Simulation summary

Task: estimate the PBEsol result for WZrSi2 (P21/m) (remark: without LO-TO splitting).
Answer: highest Γ-point phonon frequency 444 cm⁻¹

Task: estimate the PET-OMAD-S (machine-learned potential) result for Mg5SeTe4 (I-4m2) (-3% biaxial strain in the (001) plane, other dimensions held).
Answer: strain energy E_s 14.85 meV/atom and avg. in-plane stress (+ = tension) -2.658 GPa

Task: estimate the r2SCAN+D4 result for Au1 Cl1 I2 Na4 (P2/m).
Answer: V/N 28.5 Å^3/atom

Q: What does PBEsol+SOC give for Ti2Si (Immm) (on the lattice of Ti2Ga)?
A: The density of states within about 0.2 eV of the Fermi energy is 0.805 states/eV per atom and the average v_F is 3.093 10⁵ m/s.

Q: What does r2SCAN give for NiSnSb (F-43m)?
A: The density of states within about 0.2 eV of the Fermi energy is 0.569 states/eV per atom and the average v_F is 7.189 10⁵ m/s.

Q: What does HSE06 give for gallium(III) arsenide (GaAs) (+4.5% uniaxial strain along [001], other dimensions held)?
A: The calculated smallest direct gap is 0.908 eV.
As measured, unstrained GaAs (sphalerite, F-43m) has a band gap of 1.42 eV (298 K).

Task: estimate the r2SCAN result for Sb1 Sc3 Se2 (Immm) (at 0.5 GPa) (remark: without LO-TO splitting).
Answer: highest Γ-point phonon frequency 276 cm⁻¹

Q: What does PBEsol give for Zn2Cu3Ge (R-3m)?
A: The incompressibility is 124 GPa.

Q: What does r2SCAN+rVV10 give for Ir1 Ni1 Sn1 Ti1 (I-4m2)?
A: The magnetic moment is 0.26 μB/atom.

Q: What does r2SCAN give for gallium orthoarsenate (GaAsO4) (C2221)?
A: The a-axis lattice constant is 7.047 Å, the b-axis length is 7.064 Å, the c lattice constant is 7.146 Å, the density is 3.896 g/cc, the average nearest-neighbor distance is 1.708 Å and the avg. distance from Ga to its 4 NNs is 1.831 Å.
As measured, GaAsO4 (C2221) has a = 7.059, b = 7.089, c = 7.098 Å (powder X-ray diffraction, on the paper's own axes). As measured, GaAsO4 (hexagonal, P3121) has a density of 4.2 g/cm³ (calculated from X-ray cell).

Q: What does AM05 give for Cu2 In4 Ni1 (R-3m) (+2% biaxial strain in the (0001) plane)?
A: The V/N is 19.4 Å^3/atom.

Q: What does PET-OMAD-S (machine-learned potential) give for ruthenium metal (Ru) (-3% uniaxial strain along [11-20]) (remark: without LO-TO splitting)?
A: The highest Γ-point phonon frequency is 242 cm⁻¹.

Q: What does PET-OMAD-S (machine-learned potential) give for S3 Se2 Sn5 (C2/m)?
A: The formation energy is -0.45 eV/atom.

Task: estimate the PBEsol result for KTaO3 (Pm-3m) (-0.75% biaxial strain in the (110) plane) (remark: without LO-TO splitting).
Answer: highest Γ-point phonon frequency 560 cm⁻¹
Measurements on unstrained KTaO3 (cubic perovskite, Pm-3m) find a highest zone-centre phonon of 838 cm⁻¹ (232 K, infrared reflectance).

Q: What does MACE-MPA-0 (machine-learned potential) give for Rh3CuAl2 (P4/mmm)?
A: The formation energy is -0.75 eV/atom.

Task: estimate the HSE06 result for LuIr2B2N (I4/mmm).
Answer: V/N 12.0 Å^3/atom